{"compound": "Ag4MgZn7In4Te16", "space_group": "I-4, tetragonal", "method": "HSEsol", "computed energy band gap [eV]": 1.55}
{"compound": "La11Au12ZnBi16", "space_group": "P1", "method": "HSEsol", "computed energy band gap [eV]": 0.00}
{"compound": "ilmenite NiTiO3", "space_group": "R-3", "method": "r2SCAN+U", "computed energy band gap [eV]": 3.27}
{"compound": "MgZn3Se4", "space_group": "I-42m, tetragonal", "method": "DD-RSH-CAM with spin-orbit coupling", "computed energy band gap [eV]": 3.24}
{"compound": "Li2MgIr", "space_group": "P-43m", "method": "r²SCAN", "computed energy band gap [eV]": 0.00}
{"compound": "LiWO2(PO4)", "space_group": "Pna2_1, orthorhombic", "method": "HSE06", "computed energy band gap [eV]": 4.91}
{"compound": "Al2SeO6", "space_group": "P42/mnm", "method": "G0W0 with spin-orbit coupling", "computed energy band gap [eV]": 4.46}
{"compound": "Ag8Hg3Sn4ReSe16", "space_group": "P1", "method": "HSE06", "computed energy band gap [eV]": 0.53}
{"compound": "AuHf8Zr7O32", "space_group": "P1", "method": "PBE0", "computed energy band gap [eV]": 2.86}
{"compound": "Ba7Mg(O2)8", "space_group": "Cm, monoclinic", "system": "without spin polarization", "method": "PBE0", "computed energy band gap [eV]": 5.09}
{"compound": "Ga2AsSe", "space_group": "P4/mmm", "method": "PBEsol", "computed energy band gap [eV]": 0.00}
{"compound": "Ca2VO3", "space_group": "P-3m1, trigonal", "method": "HSE06", "computed energy band gap [eV]": 3.03}
{"compound": "K2MgWO2(AsO4)2", "space_group": "P1, triclinic", "method": "HSE06", "computed energy band gap [eV]": 4.79}
{"compound": "Ca6RuO8", "space_group": "Fm-3m, cubic", "method": "HSE06", "computed energy band gap [eV]": 2.07}
{"compound": "Ti3O5", "space_group": "C2/m, monoclinic", "measured": "band gap 0.14 eV", "method": "r²SCAN", "computed energy band gap [eV]": 0.00}
{"compound": "Zn2GeS4", "space_group": "I-4, tetragonal", "method": "r²SCAN", "computed energy band gap [eV]": 2.40}
{"compound": "Mg2CdS3", "space_group": "Fdd2, orthorhombic", "method": "DD-RSH-CAM with spin-orbit coupling", "computed energy band gap [eV]": 4.44}
{"compound": "Y3MgO", "space_group": "Pm-3m, cubic", "method": "r2SCAN+rVV10", "computed energy band gap [eV]": 0.00}
{"compound": "Al2Te5", "space_group": "I4/m", "method": "HSE06", "computed energy band gap [eV]": 1.79}
{"compound": "PdBr", "space_group": "R-3m, rhombohedral", "method": "HSE06", "computed energy band gap [eV]": 0.00}
{"compound": "La2ZnPtO6", "space_group": "P21/c", "method": "DD-r2SCANH with spin-orbit coupling", "computed energy band gap [eV]": 3.60}
{"compound": "MgCdO2", "space_group": "R-3m", "method": "HSE06", "computed energy band gap [eV]": 2.93}
{"compound": "LiSbBr4", "space_group": "P2/m, monoclinic", "method": "HSE06", "computed energy band gap [eV]": 2.42}
{"compound": "BaAl4Se7", "space_group": "Pmn2_1, orthorhombic", "method": "HSE06", "computed energy band gap [eV]": 3.41}